Computed values

compound; symmetry; system; method; result; measured
BeAlB; F-43m; -; RPA@r2SCAN; formation energy -0.12 eV/atom; -
Sr3PtO4; I4/mmm; -; HSE06; calculated smallest direct gap 3.778 eV; -
In3Al2N4Sb; R3m; -; optB88-vdW; volume 17.0 Å³/atom; -
SnPtO4; I41md; -; r2SCAN+rVV10; hole mass (harmonic mean over directions) 2.068 m_e; -
Sc2SiGe; Pm; -; PBEsol; calculated band gap 0.00 eV; -
LaFe2SbAs; Cmcm; -; PET-OMat-S (machine-learned potential); lowest optical phonon at the zone centre (negative if imaginary) 74.01 cm⁻¹; -
TiRuAl5; P4/mmm; -; HSE06; formation energy -0.54 eV/atom; -
GeBi2Te4; R-3m; ε_[0001] = -1.5%, uniaxial; GFN1-xTB (tight binding); lowest optical phonon at the zone centre (negative if imaginary) -151.8 cm⁻¹; -
CsRbBr2; R-3m; -; HSE06; calculated band gap 5.45 eV; -
33R-silicon carbide; -; under biaxial strain of +3% in the (0001) plane; SG4; volume 10.8 Å³/atom; unstrained SiC (P3m1): volume 10.34 Å³/atom (diffraction)
SrAlSn3; I4mm; -; rev-vdW-DF2; calculated band gap 0.00 eV; -
vacancy-ordered double perovskite cesium tellurium bromide; -; -; r2SCAN; calculated band gap 2.25 eV; optical gap 2.68 eV (powder, UV-visible absorption)